Computed values

We ran GGA-PBEsol on tetragonal NbRuSi (space group P4/nmm) and found that its bulk modulus is 218 GPa.
We ran rev-vdW-DF2 on Sr2Ca4TeSe4S (space group C2) (remark: doubtful: it includes the strain energy of another functional's geometry) and found that its energy of formation is -2.08 eV/atom.
When rhombohedral SnBiSe<sub>3</sub> (space group R-3) is calculated with rVV10, the volume is 30.3 Å³/atom.
When orthorhombic Cu<sub>5</sub>Ga (space group Cmmm) is calculated with PBEsol+D3(BJ), the density of states within about 0.2 eV of the Fermi level is 0.319 states/eV per atom.
When trigonal PdAg<sub>2</sub>F<sub>6</sub> (space group P-31m) is calculated with GW (G0W0 from HSE06), the calculated band gap is 2.94 eV.
We ran ωB97X on rhombohedral AuInS<sub>2</sub> (space group R-3m) (-1% axial strain in the [0001] direction) and found that its calculated band gap is 6.31 eV.
When orthorhombic TaNbMn (space group Imma) is calculated with HSE06 (remark: doubtful: it relaxed to a cell whose proportions differ from the given one's by over 8%; without LO-TO splitting), the top optical phonon is 353 cm-1.
When tetragonal AuAg<sub>3</sub> (space group I4/mmm) is calculated with r²SCAN, the density is 12.47 g/cm³, the mean distance to the nearest neighbour is 2.901 Å, the lattice constant a is 4.103 Å, the lattice constant c is 8.233 Å and the mean distance from the Ag site to its 12 nearest neighbours is 2.904 Å.
We ran GGA-PBEsol on Ag2SbAlTe4 (space group I-4) (remark: doubtful) and found that its mean electronic relative permittivity is 13.03 and its long-wavelength refractive index (mean over directions) is 3.610.
We ran GGA-PBEsol on L10 FePt (+2% axial strain in the [100] direction) and found that its volume is 13.5 Å³/atom. When unstrained FePt (P4/mmm) is measured, the volume is 13.70 Å³/atom (diffraction).
When BaCdCO3F2 (space group P63/m) is calculated with SevenNet-0 (machine-learned potential), the bulk modulus is 47 GPa.
When PtPd5 (space group P-6m2) is calculated with SCAN, the volume is 14.8 Å³/atom.
When GaAl2BAs4 (space group R3m) (on the lattice of GaAl2BP4) is calculated with HSE06, the calculated smallest direct gap is 1.401 eV.
We ran MGGAC on monoclinic Fe<sub>2</sub>NiB<sub>2</sub> (space group P2/m) and found that its density of states within about 0.4 eV of the Fermi level is 0.610 states/eV per atom, its spin polarisation near the Fermi level is -44.90 % and its largest spin moment on one atom is 2.560 μB.
When cubic ScCuPb (space group F-43m) is calculated with PET-MAD-S 1.6 (machine-learned potential), the shear modulus (Hill average) is 44.24 GPa, the Young's modulus (Hill average) is 111.5 GPa, the elastic constant C11 is 131.2 GPa, the elastic constant C12 is 50.95 GPa, the elastic constant C44 is 47.23 GPa and the Poisson's ratio (Hill average) is 0.261.
When rhombohedral Au<sub>2</sub>PdSn (space group R3m) (cell parameters taken from Au<sub>2</sub>CuSn) is calculated with GGA-PBEsol, the resistivity times mean free path, ρλ (in the basal plane) is 9.832 10⁻¹⁶ Ω m² and the resistivity times mean free path, ρλ (along c) is 9.481 10⁻¹⁶ Ω m².